Rb2CoF4 (I4/mmm): calculated and measured properties

Néel temperature. Calculations give 50 K with r2SCAN+U. Measurements give 102.96 K (neutron scattering), 101 K (from the magnetic properties) and 103 K (K2NiF4 type).

Lattice constant c. Calculations give 13.62 Å with r²SCAN. Experiment gives 13.67 Å (K2NiF4 type).

Lattice constant a. Calculations give 4.13 Å with r²SCAN. Measurements give 4.135 Å (K2NiF4 type).